compound  space group  system  functional  atomic volume [Å3/atom]  observed
magnesium zinc oxide Mg3ZnO4  Pm-3m, cubic  -  rigid-ion Morse (force field)  9.4  -
cobalt titanium oxide CoTiO3  R-3, rhombohedral  -  PBE+U  10.6  volume 10.31 Å³/atom (diffraction)
In2Ga2N3As  P3m1, trigonal  P = 2 GPa  GFN1-xTB (tight binding)  15.9  -
lead titanium oxide PbTiO3  R3m, rhombohedral  -  MACE-MPA-0 (machine-learned potential)  13.0  PbTiO3 (P4mm): volume 12.68 Å³/atom (298 K, diffraction)
Ni2SiGe  Pmc21, orthorhombic  -  PBE  13.0  -
vanadium tantalum carbide VTaC2  P4/mmm, tetragonal  -  PBE  10.3  -
ZrTiS4  I-4m2  -  PET-MAD-S 1.6 (machine-learned potential)  22.1  -
InAlO3  C2/m  -  LDA  10.6  -
hafnium titanium molybdenum nitride HfTi2Mo3N6  P3m1, trigonal  -0.8% (0001) biaxial strain  PET-OMAD-S (machine-learned potential)  9.9  -
WGeSi2O8  P3m1, trigonal  -  PBE  20.9  -
Al2SeS  P-6m2, hexagonal  -  PBE+D3  23.8  -
In2NAs  R3m, rhombohedral  +2% [0001] uniaxial strain  r2SCAN  21.7  -
Pb2SeTe  R-3m, rhombohedral  -  GFN1-xTB (tight binding)  28.0  -
α-NaS  P-62m, hexagonal  +2.4% (0001) biaxial strain  PET-OMAD-S+D3(BJ) (machine-learned potential)  21.6  unstrained NaS (R-3m): volume 26.23 Å³/atom (diffraction)
α-quartz SiO2  P3221  +1% uniaxial strain along [11-20]  PET-MAD-S 1.6 (machine-learned potential)  12.7  unstrained SiO2 (P3221): volume 12.57 Å³/atom (diffraction)
HgZnSTe  P3m1, trigonal  -0.75% (0001) biaxial strain  PET-OMat-S (machine-learned potential)  27.9  -
intermetallic PtMn3  Pm-3m, cubic  -  PBEsol  11.6  volume 14.08 Å³/atom (diffraction)
vanadium indium manganese oxide V2In3MnO9  Ama2, orthorhombic  -  PBE+U  12.6  -
B2 NiZn  -  -  PBE  12.0  volume 12.30 Å³/atom (diffraction)
intermetallic CoNi2Fe3  P3m1, trigonal  -  EAM (force field)  11.5  -
Bi3SbPO4Cl  Cm, monoclinic  +1.2% (001) biaxial strain  CHGNet 0.3.0 (machine-learned potential)  20.0  -
cubic CsGeI3  Pm-3m  -  PBEsol  40.5  CsGeI3 (R3m): volume 42.79 Å³/atom (293 K, diffraction)
GeSi3  Fmm2, orthorhombic  -  PBE  22.4  -
Cd2ZnS2Se  Imm2  -2.4% biaxial strain in the (010) plane  LDA  22.8  -
SnGeO4  Pmn21, orthorhombic  -3% (010) biaxial strain  rigid-ion Morse (force field)  10.3  -
C3Si7  I-4m2, tetragonal  -  r2SCAN  14.7  -
anti-Ruddlesden–Popper Ba4As2O  I4/mmm  -  PBEsol  32.5  -
γ-InSe  -  -3% [0001] uniaxial strain  LDA  27.1  -
BaSnTi2O6  P4/mmm  -  PBEsol  12.2  -
K3BiNb2O9  P4mm  +2.4% biaxial strain in the (001) plane  PET-OMAD-S (machine-learned potential)  13.9  -
thiogallate-type CdAl2S4  -  -  PBEsol  22.1  volume 22.82 Å³/atom (diffraction)
Pt10In2CS  Pmmm, orthorhombic  P = 6 GPa  PBE  15.3  -